When C14 HfFe2 (under 10 GPa pressure) is calculated with DFT-PBE, the N(E) within ~0.4 eV of E_F is 0.952 states/eV per atom, the spin polarization ratio near the Fermi energy is -8.49 % and the maximum spin magnetic moment on a single atom is 1.617 μB.

We ran PET-OMat-S (machine-learned potential) on CoAgSn2 (Pmn2_1) and found that its min. optical phonon freq. at Γ (imag. as negative) is 38.85 cm⁻¹.

When Sr3CoIrO6 (R-3c) is calculated with CHGNet 0.3.0 (machine-learned potential), the min. optical phonon freq. at Γ (imag. as negative) is 78.68 cm⁻¹.

We ran DFT-PBEsol on an atomically thin sheet of MoTe4Br (uniaxial strain of +2% in the sheet plane, transverse to the shortest primitive vector, no Poisson relaxation) (remark: without LO-TO splitting) and found that its highest-frequency Γ mode without LO–TO splitting is 287 cm⁻¹.

When ordered Mg0.75Cd0.25S (P-6m2) is calculated with DFT-r2SCAN, the calculated bandgap energy is 2.5 eV.

We ran PW91 on CoIrAl2 (Fm-3m) (on the lattice of LiIrAl2) and found that its calculated bandgap energy is 0.0 eV.

We ran r2SCAN+D4 on griceite (LiF) (+1.6% strain along [001], no Poisson relaxation) (remark: doubtful) and found that its directionally averaged hole effective mass (harmonic mean) is 2.509 m0.

Experiment gives unstrained AgGaS2 (I-42d) a Poisson's ratio of 0.37 and a Debye temperature of 255 K. Experiment gives unstrained AgGaS2 (tetragonal, I-42d) a C44 of 24.1 GPa (single crystal, 298 K). When AgGaS2 (I-42d) (using the AgGaSe2 cell parameters) is calculated with MACE-MPA-0 (machine-learned potential), the second-order elastic constant C44 is 25.98 GPa, the ν (Hill average) is 0.220, the isotropic aggregate V_P is 3.649 km s⁻¹, the shear sound speed (polycrystalline) is 2.186 km s⁻¹ and the θ_D from elastic constants is 243.5 K.

We ran DFT (LDA) on NbPtSe4 (P2/m) (under 6 GPa pressure) and found that its calculated bandgap energy is 0.0 eV.

When ordered Sc0.5In0.5N (R-3m) is calculated with SevenNet-0 (machine-learned potential), the isotropic shear modulus μ (Hill approximation) is 72.95 GPa, the VRH-averaged elastic modulus E is 191.2 GPa, the second-order elastic constant C11 is 283.2 GPa, the second-order elastic constant C12 is 119.9 GPa, the second-order elastic constant C13 is 103.6 GPa and the second-order elastic constant C33 is 295.2 GPa.

Experiment gives TiN (Fm-3m) a = 4.241 Å (rock-salt (NaCl type), 298 K, X-ray diffraction) and a density of 5.43 g/cm³ (theoretical (fully dense) value). We ran DFT-PBEsol on osbornite (TiN) and found that its lattice parameter a is 4.210 Å, its mass density is 5.506 g cm⁻³ and its mean nearest-neighbour distance is 2.105 Å.

In experiments on PbS (galena, Fm-3m), the density is 7.58 g/cm³ (298 K, approximate). When PbS (Cmcm) is calculated with rev-vdW-DF2, the lattice parameter a is 4.137 Å, the b lattice parameter is 11.72 Å, the unit-cell edge length c is 4.290 Å, the mass density is 7.640 g cm⁻³ and the mean nearest-neighbour distance is 2.712 Å.

When B1 ZrN is calculated with DFT-PBEsol (remark: without LO-TO splitting), the highest-frequency Γ mode without LO–TO splitting is 503 cm⁻¹.

When GaAlNSb (P3m1) is calculated with SevenNet-0 (machine-learned potential) (remark: doubtful: it relaxed to a cell whose proportions differ from the given one's by over 8%), the E_f is -0.1 eV per atom.

When PdNiAs (P-62m) (uniaxially strained by +3.6% along [11-20]) is calculated with PET-MAD-S 1.6 (machine-learned potential), the V/N is 14 Å3/atom.

We ran DFT-PBE on Sc2In3GaN6 (P4mm) (uniaxially strained by -1.2% along [001]) and found that its lattice parameter a is 3.262 Å, its unit-cell edge length c is 13.59 Å, its mass density is 6.754 g cm⁻³, its mean nearest-neighbour distance is 2.204 Å, its shortest bond length from Sc to its first coordination sphere is 2.095 Å and its longest center-to-vertex distance in the Sc coordination polyhedron is 2.350 Å.

We ran DFT (LDA) on BaMnSO2 (P4/mmm) and found that its maximum spin magnetic moment on a single atom is 2.406 μB.

When Ba2CuO2Te (P4/mmm) (uniaxially strained by +0.5% along [001]) is calculated with DFT-PBE, the lattice parameter a is 4.146 Å, the unit-cell edge length c is 8.031 Å, the mass density is 5.989 g cm⁻³, the mean nearest-neighbour distance is 2.565 Å, the shortest bond length from Ba to its first coordination sphere is 2.754 Å and the longest center-to-vertex distance in the Ba coordination polyhedron is 2.754 Å.

We ran PET-MAD-S 1.6 (machine-learned potential) on InGaAlP3 (Cm) and found that its E_f is -0.5 eV per atom.

We ran PBE+U on Mg23Eu6C (Fm-3m) and found that its V/N is 27 Å3/atom.

When GaAlNP (R3m) (at 2.5 GPa) is calculated with r2SCAN+D4, the V/N is 15 Å3/atom.

We ran DFT-r2SCAN on Hf2RuTiO8 (C222) and found that its net spin moment is 0.2 Bohr magnetons per atom.

We ran DFT-PBEsol on SnS2 (I4/m) and found that its V/N is 27 Å3/atom.

We ran optB88-vdW on Nb3CrN4 (Imm2) (under 3 GPa pressure) and found that its density of states at the Fermi energy is 0.357 states/eV per atom.